Compound, Space group, Method, Average volume per atom [Å3/atom], measured
wurtzite ZnTe, -, DFT (r2SCAN), 28.6, volume = 27.59 Å³/atom (diffraction)
Mg2CdZnS4, "Pmn21, No. 31", r²SCAN+rVV10, 22.2, -
Hf3Se2, "I4/mmm, No. 139", r²SCAN+rVV10, 21.1, -
Mn2AgZn9, "P4/mmm, No. 123", DFT (r2SCAN), 14.2, -
CsPaO3, "Pm-3m, No. 221", DFT (r2SCAN), 17.4, -
Zr2CoNi, "Amm2, No. 38", DFT (r2SCAN), 16.4, -
CaB2C6, "Fmm2, No. 42", hybrid DFT (HSE06), 11.4, -
Ca(OH)Cl, "P63mc, No. 186", HSE06+D3, 15.4, -